First-principles data

Formula & Symmetry & Case & Functional & Remark & Result & measured \\
\hline
WTi & Cmmm, #65 & - & r²SCAN & - & D(E) averaged from about 0.2 eV below to about 0.2 eV above E$_{F}$ 1.303 states/eV per atom; mean Fermi speed 4.132 10⁵ m/s & - \\
LiInO2 & I41/amd & at 20 GPa & LDA & doubtful & directional harmonic mean hole mass ⟨1/m$_{h}$*⟩⁻¹ 0.691 m_e & - \\
AlCu & R$\bar{3}$m, #166 & - & LDA & - & atomic volume 12.9 Å^3/atom & AlCu (C2/m): volume 14.03 Å³/atom (diffraction) \\
orthorhombic barium lead oxide & - & -1% uniaxial strain along [100] & GLLB-SC & doubtful: the differences between the cells may be largely numerical noise or rounding & average electron effective mass 0.40 m_e & - \\
Ga$_{2}$YN$_{3}$ & P$\bar{3}$m1, #164 & - & r2SCAN+rVV10 & - & formation energy -0.72 eV per atom & - \\
Ni$_{3}$Ru$_{2}$Ta$_{2}$Si$_{8}$ & R3m, #160 & +0.5% biaxial strain in the (0001) plane & LDA & - & D(E) averaged from about 0.4 eV below to about 0.4 eV above E$_{F}$ 0.473 states/eV per atom & - \\
Li6CdIn5 & P3m1 & -1.6% biaxial strain in the (0001) plane & GGA-PBE & doubtful & D(E) averaged from about 0.4 eV below to about 0.4 eV above E$_{F}$ 0.137 states/eV per atom & - \\
AgIn4AuSn4 & C2 & - & PET-OMat-S (machine-learned potential) & - & wavenumber of the lowest-lying optical phonon at the Brillouin zone centre (negative if imaginary) 27.56 cm^-1 & - \\
Ga$_{2}$AlAs$_{3}$ & I$\bar{4}$m2, #119 & - & GFN1-xTB (tight binding) & - & atomic volume 23.2 Å^3/atom & - \\
HgPdRbCsI$_{6}$ & P4/nmm, #129 & - & GGA-PBE & - & directional harmonic mean hole mass ⟨1/m$_{h}$*⟩⁻¹ 1.299 m_e; relative energy vs. I$\bar{4}$m2 ordering -0.709 meV/atom & - \\
ordered Mg$_{0.5}$Zn$_{0.5}$O & P3m1, #156 & - & PBEsol+D3(BJ) & - & atomic volume 11.6 Å^3/atom & - \\
ordered Ti$_{0.5}$Hf$_{0.5}$O$_{2}$ & Cmmm, #65 & -1.6% biaxial strain in the (001) plane & SevenNet-l3i5 (machine-learned potential) & - & atomic volume 11.5 Å^3/atom & - \\